{"formula": "Hg2SnSTe2", "sg": "P-3m1, No. 164", "xc": "rSCAN", "DOS within ~0.2 eV of EF [states/eV per atom]": 0.279}
{"formula": "IrFe3", "sg": "P4/mmm, No. 123", "case": "(001) biaxial strain, ε = +3.6%", "xc": "PBEsol+DMFT", "calculated Eg [eV]": 0.00}
{"formula": "thortveitite (Sc2Si2O7)", "xc": "HSE06", "atomic volume [A^3/atom]": 11.5, "experiment": "volume = 11.47 Å³/atom (diffraction)"}
{"formula": "NbW3Mo", "sg": "Fmm2", "case": "at 6 GPa", "xc": "r2SCAN", "DOS within ~0.2 eV of EF [states/eV per atom]": 0.410}
{"formula": "PtZrVTe6", "sg": "Cm", "xc": "rVV10", "enthalpy of formation [eV atom⁻¹]": -0.42}
{"formula": "Al4Cu2Ni", "sg": "Cmmm, No. 65", "xc": "BEEF-vdW", "Debye temperature from elastic wave velocities [K]": 522.7}
{"formula": "Ba5As2OSe", "sg": "P4/mmm", "xc": "r2SCAN", "calculated Eg [eV]": 0.95}
{"formula": "NiCuAl", "sg": "Imma", "case": "at 4.5 GPa", "xc": "HSE06", "remark": "doubtful: the k-mesh, or the interpolation on it, may be too coarse", "DOS within ~0.2 eV of EF [states/eV per atom]": 0.375}
{"formula": "Ru2TaTiSi4", "sg": "P4mm, No. 99", "xc": "r²SCAN-L", "DOS within ~0.2 eV of EF [states/eV per atom]": 0.678}
{"formula": "Al5CuCo4", "sg": "P4/mmm, No. 123", "xc": "optB86b-vdW", "DOS within ~0.2 eV of EF [states/eV per atom]": 0.412}
{"formula": "BaLi2SiO4", "sg": "I-42m, No. 121", "xc": "PBEsol", "atomic volume [A^3/atom]": 12.2, "experiment": "BaLi2SiO4 (P63cm): volume = 12.55 Å³/atom (298 K, diffraction)"}
{"formula": "Zn2Nb", "sg": "I4/mmm, No. 139", "xc": "PET-OMat-S (machine-learned potential)", "enthalpy of formation [eV atom⁻¹]": -0.09}